Simulation summary

Compound	Symmetry	Case	measured	Functional	Remark	Result
Fe4Pd	Fmmm	on the lattice of Fe4Ni	-	LDA	-	near-Fermi-level density of states (DOS, window half-width ≈ 0.2 eV) 0.980 states/eV per atom; spin polarisation near the Fermi level 17.85 %; largest atomic spin magnetic moment 2.293 Bohr magnetons
TiReTe4	#187	at 2 GPa	-	LDA	doubtful	largest atomic spin magnetic moment 0.000 Bohr magnetons
SiC	#156	-	-	r2SCAN+D3(BJ)	doubtful: it includes the strain energy of another functional's geometry	energy relative to the P63mc phase 0.97 meV atom⁻¹
HfSTe	-	2D slab, biaxially strained in plane by +1%	-	PBEsol	-	theoretical VBM–CBM gap 0.00 eV
YCr5Fe7	#44	-	-	PBEsol	-	total magnetic moment per atom 0.52 μB per atom
HfZrWMo3	#160	ε_biax = +1.5% in the (0001) plane	-	PBEsol	-	lattice parameter a 5.387 Å; c 12.91 Å; calculated density 11.38 g/cm3; nearest-neighbor distance averaged over all atoms 2.804 Å; shortest center-to-vertex distance in the Hf coordination polyhedron 3.104 Å; maximum first-shell Hf–neighbour separation r_max 3.290 Å
AlB2-type HfB2	P6/mmm	-	-	r2SCAN	-	near-Fermi-level density of states (DOS, window half-width ≈ 0.2 eV) 0.095 states/eV per atom
body-centered cubic Na	-	-	-	r2SCAN+D3(BJ)	-	near-Fermi-level density of states (DOS, window half-width ≈ 0.2 eV) 0.428 states/eV per atom; avg. Fermi velocity vF 11.24 10⁵ m/s
In6PAs3Sb2	#156	ε_biax = -2.4% in the (0001) plane	-	PBE	-	strain energy 12.29 meV atom⁻¹; average in-plane normal stress (+ tensile, − compressive) -2.533 GPa
Mn2FeNi9	Cmmm	-	-	MACE-MPA-0 (machine-learned potential)	without LO-TO splitting	maximum zone-center phonon frequency (no LO-TO splitting) 270 cm^-1
KInTe2	#140	-	volume = 33.78 Å³/atom (296 K, diffraction)	PBE	-	volume per atom 36.1 Å^3/atom
Sr2ZrNbO6	#123	at 3 GPa	-	r2SCAN	-	near-Fermi-level density of states (DOS, window half-width ≈ 0.2 eV) 0.213 states/eV per atom
β-GeBr4	-	at 1 GPa	-	r2SCAN+D3(BJ)	doubtful	effective mass of electrons 0.90 m₀
HfPtSe3Te	#156	ε_biax = +1% in the (0001) plane	-	PBE+D3(BJ)	-	relative change in the (0001) interplanar spacing -0.879 %
NaLaZr2O6	I-42m	-	-	PBEsol	-	heat of formation -3.27 eV/atom
Bi2O2Se	#139	-	-	LDA	-	lowest zone-center optical phonon frequency (negative if imaginary) 59.93 cm^-1
Cu2InAlSe4	#164	-	-	r2SCAN	-	volume per atom 24.1 Å^3/atom
NbN	#186	at 6 GPa	-	PBEsol	-	near-Fermi-level density of states (DOS, window half-width ≈ 0.2 eV) 0.286 states/eV per atom; avg. Fermi velocity vF 3.251 10⁵ m/s
ordered In0.5Sc0.5N	#156	P3m1 ordered phase, 50% dissimilar pairs	-	r2SCAN	-	E − E(P3m1 order, 25% unlike pairs) 14.69 meV atom⁻¹
InGa3Al2N6	#8	-	-	PBE	-	shortest center-to-vertex distance in the Ga coordination polyhedron 1.931 Å; maximum first-shell Ga–neighbour separation r_max 2.025 Å
Cd2Ti2P3Cl3	#12	-	-	PBE+D3(BJ)	-	lattice parameter a 17.28 Å; b-axis length 3.602 Å; c 6.582 Å; calculated density 4.239 g/cm3; nearest-neighbor distance averaged over all atoms 2.486 Å; lattice angle β of the conventional cell 96.16 degrees
Li3In	#225	cell parameters taken from Li3Cd	-	PBEsol	-	incompressibility 27 GPa
BiGaTe3	-	2D slab	-	WC	doubtful	EA 4.11 eV
GaAlPAs	#156	ε_biax = -1% in the (0001) plane	-	PBEsol	-	reciprocal of the direction-averaged inverse hole effective mass 0.211 m₀; strain energy 2.575 meV atom⁻¹; average in-plane normal stress (+ tensile, − compressive) -1.860 GPa
ZrWC2	#187	ε_biax = -2% in the (0001) plane	-	PBEsol	-	theoretical VBM–CBM gap 0.00 eV
ordered Sn0.5Si0.5O2	#65	cell parameters taken from GeSiO4	-	PBE	-	lowest zone-center optical phonon frequency (negative if imaginary) -107.9 cm^-1; ε∞ (isotropic average) 3.670; long-wavelength index of refraction (isotropic average) 1.916
Cd2MnTe3	#8	+2% uniaxial strain parallel to [010]	-	LDA	-	total magnetic moment per atom 0.00 μB per atom
Mg3CdN2I2	#35	-	-	r2SCAN	-	effective mass of electrons 0.27 m₀
Ca2TaTiO6	#123	at 2.5 GPa	-	LDA	-	volume per atom 11.6 Å^3/atom
ordered In0.2Sc0.8N	#87	-	-	PET-MAD-S 1.6 (machine-learned potential)	-	heat of formation -1.76 eV/atom
ordered Ga0.5Al0.5N	#216	-	-	PET-OMAD-S (machine-learned potential)	-	volume per atom 10.9 Å^3/atom
GeCTe4	#5	-	-	PBE	-	volume per atom 35.6 Å^3/atom